Calculated properties

In experiments on TaC (Fm-3m), the volume is 11.04 Å³/atom (diffraction). Within HSE06, rock-salt TaC (Fm-3m, cubic) is found to have a volume per atom of 11.0 Å³/atom.

La2NiCuAs2 (P-6m2) was studied in HSE06, where its Θ_D (elastic) equals 316.2 K.

Within HSE06, trigonal MnSeS (P3m1, trigonal) ((3,3) superlattice) is found to have a total magnetic moment per atom of 1.00 μB/atom.

Within r2SCAN, Y4CdPdAg2 (P4/nmm) (2 + 2 superlattice) is found to have a computed E_gap of 0.00 eV.

tetragonal NbTaY2O8 (I-4, tetragonal) ((1,1) superlattice) was studied in MN12-SX, where its photon energy at which the absorption coefficient reaches 10 μm⁻¹ equals 6.189 eV, its reflectance at 589 nm equals 11.89 %, its RI at 589 nm equals 2.053, its 589 nm extinction coefficient equals 0.000, its RI at 193 nm equals 2.736 and its 193 nm extinction coefficient equals 0.221.

In experiments on BaMoO4 (I41/a), the optical gap is 4.47 eV (scheelite, powder, ball-milled 30 min at 850 rpm, crystallite size 27 nm, UV-Vis absorption). Within r2SCAN, scheelite-type BaMoO4 (I41/a) is found to have a computed E_gap of 4.46 eV.

Within r2SCAN, orthorhombic Co2Ta (Cmmm, orthorhombic) is found to have a density of states N(E) averaged over approximately E_F ± 0.4 eV of 0.589 states/eV per atom.

Within PBEsol, hexagonal Pd2S (P63/mmc, hexagonal) is found to have an elastic stiffness coefficient c33 of 233.4 GPa, an elastic stiffness coefficient c44 of 66.82 GPa, a ν_H of 0.397, a longitudinal sound speed in the polycrystalline material of 4.813 km/s, a polycrystalline transverse sound velocity of 1.990 km/s and a Θ_D (elastic) of 269.3 K.